With DFT (PBEsol), we obtain for CoMo2Ru3 (P-6m2) a volume of 14 Å³ per atom.

With DFT (PBEsol), we obtain for PdNiK$_{4}$S$_{4}$ (No. 12) a volume of 23 Å³ per atom.

In the lab, YS (Fm-3m) shows a volume of 20.65 Å³/atom (diffraction). With DFT-LDA, we obtain for B1 YS a volume of 20 Å³ per atom.

Calculations on Xe (P63/mmc) with PET-MAD-S 1.6+D3(BJ) (machine-learned potential) yield a volume of 58 Å³ per atom.

Calculations on Ni$_{2}$LaGe (No. 63) with DFT (PBEsol) yield a volume of 17 Å³ per atom.

With HSE06 hybrid DFT, we obtain for CdRbCl$_{2}$Br (No. 123) a volume of 31 Å³ per atom.

Calculations on Al$_{3}$NbCN$_{3}$ (No. 156) with OFR2 yield a volume of 9 Å³ per atom.

With r2SCAN meta-GGA, we obtain for ZnGa2GeN4 (I-42m) a volume of 11 Å³ per atom.

Calculations on Mg3Y3PtCoAl (P-6) with DFT (PBEsol) yield a volume of 21 Å³ per atom.

With PET-OMat-S (machine-learned potential), we obtain for Ni3HgAl2 (P4/mmm) a volume of 13 Å³ per atom.

Calculations on Sn$_{2}$Pb$_{5}$Se$_{7}$ (No. 71) (ordered Immm structure with 48% unlike-atom pairs) with PET-OMAD-S (machine-learned potential) yield a volume of 28 Å³ per atom.

Calculations on Ni$_{2}$FeTa (No. 123) with BLYP yield a volume of 13 Å³ per atom.